Calculated properties

formula; symmetry; system; theory; result; experiment
AuAg3Mg4; Im-3m; -; r²SCAN; lattice constant a 6.582 Å; -
NaH; I4/mmm; point defect Ba_{Na}, (001)-oriented, in-plane biaxial strain of +1%, 1 of 16 sites doped; GGA-PBE; "lattice constant a 3.455 Å; lattice constant c 4.983 Å; mean distance from the doped site to its 6 nearest neighbours 2.625 Å; change in volume per atom 4.056 %"; -
In6AgNi5; Pmmm; -; GGA-PBE; "lattice constant a 4.427 Å; lattice constant b 5.481 Å; lattice constant c 9.172 Å"; -
graphite (C); P63/mmc; point defect P_{C} (site 1 of 2), substituted fraction x = 1/48; rVV10; "lattice constant a 2.488 Å; lattice constant c 6.863 Å; mean distance from the doped site to its 3 nearest neighbours 1.693 Å; change in volume per atom 3.821 %"; -
antiferrodistortive TiSrO3; -; point defect Ni_{Ti}, substituted fraction x = 1/8; GGA-PBEsol; "lattice constant a 5.471 Å; lattice constant c 7.772 Å; mean distance from the doped site to its 6 nearest neighbours 1.897 Å; change in volume per atom -1.466 %"; -
WNbSe4; Cm; -; PBE+D3(BJ); "lattice constant a 12.59 Å; lattice constant b 3.358 Å; lattice constant c 5.814 Å; density 8.108 g/cm³; mean distance to the nearest neighbour 2.546 Å; β of the conventional cell 98.95 °"; -
Mo2S3Se; P21/m; point defect P_{S} (site 3 of 3), P doping level: 8.33%; r2SCAN+D3(BJ); "lattice constant a 5.567 Å; lattice constant b 3.217 Å; lattice constant c 12.33 Å; mean distance from the doped site to its 3 nearest neighbours 2.405 Å; change in volume per atom -0.812 %"; -
NaCl-type HfC; -; -; GGA-PBE; "lattice constant a 4.652 Å; density 12.57 g/cm³; mean distance to the nearest neighbour 2.326 Å; mean distance from C to its 6 nearest neighbours 2.326 Å"; a = 4.64 Å (powder, X-ray diffraction), density 12.7 g/cm³ (ceramic, 298 K)
defect chalcopyrite CdGa2Te4; I-4; In substituting for Cd, 1 in 5; GGA-PBE; "lattice constant a 6.273 Å; lattice constant c 12.02 Å; mean distance from the doped site to its 4 nearest neighbours 2.904 Å; change in volume per atom 0.860 %"; -
NbVCN; P3m1; with -1.5% equibiaxial strain applied parallel to (0001); GGA-PBEsol; "lattice constant a 2.877 Å; lattice constant c 5.260 Å"; -
scheelite-type MoCaO4; -; point defect N_{O}, N doping level: 12.5%; GGA-PBE; "lattice constant a 5.304 Å; lattice constant c 11.66 Å; mean distance from the doped site to its nearest neighbour 1.839 Å; change in volume per atom 1.317 %"; -
Sc2Ge2S5; P-3m1; -; rev-vdW-DF2; "lattice constant a 3.762 Å; lattice constant c 15.18 Å; density 3.531 g/cm³; mean distance to the nearest neighbour 2.598 Å; mean spacing of the layers 15.18 Å"; -
AlNb4C3 MAX phase; -; -; r²SCAN; "lattice constant a 3.142 Å; lattice constant c 24.26 Å"; a = 3.12, c = 24.12 Å (MAX phase)
InHf; Pnma; -; GGA-PBEsol; "lattice constant a 7.536 Å; lattice constant b 4.086 Å; lattice constant c 5.687 Å; density 11.13 g/cm³; mean distance to the nearest neighbour 2.826 Å; shortest distance between two atoms 2.793 Å"; -
Ti2InN3; P-3m1; -; GGA-PBEsol; "lattice constant a 3.067 Å; lattice constant c 7.667 Å"; -
Co2PdNi3; P3m1; Zn substituting for Ni (site 1 of 3), under -3% of biaxial strain in the (0001) plane, 8.33% Zn; GGA-PBEsol; "lattice constant a 2.449 Å; lattice constant c 12.49 Å; mean distance from the doped site to its 12 nearest neighbours 2.515 Å; change in volume per atom 0.505 %"; -
cubic GaP; -; point defect Se_{P}, Se doping level: 25%; GGA-PBE; "lattice constant a 5.608 Å; mean distance from the doped site to its 4 nearest neighbours 2.586 Å; change in volume per atom 5.775 %"; -
Hf2S3O; P21; -; GGA-PBE; "lattice constant a 5.846 Å; lattice constant b 5.986 Å; lattice constant c 6.613 Å; density 6.764 g/cm³; mean distance to the nearest neighbour 2.298 Å; β of the conventional cell 95.52 °"; -
GaInN2; P3m1; point defect Pb_{Ga}, substituted fraction x = 1/9; GGA-PBE; "lattice constant a 3.436 Å; lattice constant c 5.600 Å; mean distance from the doped site to its 4 nearest neighbours 2.293 Å; change in volume per atom 2.949 %"; -
cubic PtK2Br6; -; -; r²SCAN; "lattice constant a 10.37 Å; density 4.485 g/cm³; mean distance to the nearest neighbour 2.747 Å; shortest distance between two atoms 2.483 Å"; a = 10.38 Å (K2PtCl6 type (J1_1)), density 4.54 g/cm³
Sn3Ge3N8; P-6; -; GGA-PBEsol; "lattice constant a 8.415 Å; lattice constant c 3.244 Å; density 5.726 g/cm³; mean distance to the nearest neighbour 1.898 Å; mean distance from N to its 3 nearest neighbours 1.947 Å"; -
AlP; -; (110)-oriented film, thickness: approx. 8 Å; GGA-PBE; "lattice constant a 3.895 Å; lattice constant b 5.508 Å; mean distance to the nearest neighbour 2.346 Å; height between the outermost atoms 6.227 Å"; -
CuPt-ordered GaInAs2; -; point defect Sn_{In}, substituted fraction x = 1/7; r²SCAN; "lattice constant a 4.176 Å; lattice constant c 20.57 Å; mean distance from the doped site to its 4 nearest neighbours 2.630 Å; change in volume per atom 1.061 %"; -
layered LiCoO2; R-3m; -; GGA-PBE; "lattice constant a 2.849 Å; lattice constant c 14.03 Å; density 4.945 g/cm³; mean distance to the nearest neighbour 1.977 Å; shortest distance between two atoms 1.933 Å"; a = 2.816, c = 14.08 Å (HT-LCO, layered), density 5.03 g/cm³